Calculated properties

PBEsol predicts that ordered In$_{0.75}$Ga$_{0.25}$N in Pm, #6 has a volume of 14.4 Å³/atom. MACE-MPA-0 (machine-learned potential) predicts that ordered CoGe$_{0.5}$Si$_{0.5}$ in P2$_1$, #4 has a volume of 11.5 Å³/atom. PBEsol gives ordered InSb$_{0.5}$As$_{0.5}$ in P$\bar{4}$m2, #115 a volume of 31.4 Å³/atom. PET-OMat-S (machine-learned potential) gives W5Au3 in Im-3m a volume of 16.6 Å³/atom. PBE predicts that Li2Pd4BiAsO8 in P4mm has a volume of 13.2 Å³/atom. PBEsol gives SiC$_2$ in P$\bar{3}$m1, #164 a volume of 9.1 Å³/atom. PBE predicts that the Ag-Al compound AgAl$_3$ in C2/m, #12 has a volume of 16.8 Å³/atom. MACE-MPA-0 (machine-learned potential) predicts that M'-YTaO$_4$ has a volume of 12.7 Å³/atom. As measured, it has a volume of 12.25 Å³/atom (diffraction). PBE predicts that ordered ZnSn$_{0.5}$Si$_{0.25}$Ge$_{0.25}$N$_2$ in P1, #1 has a volume of 12.5 Å³/atom. PBE gives Li2KAgF4 in I-4 a volume of 14.2 Å³/atom. r²SCAN gives Mg$_3$Se$_2$S in Cmc2$_1$, #36 a volume of 24.9 Å³/atom. PBE+D4 gives ordered Ga$_{0.2}$Al$_{0.2}$In$_{0.6}$Sb in Cm, #8 a volume of 32.6 Å³/atom.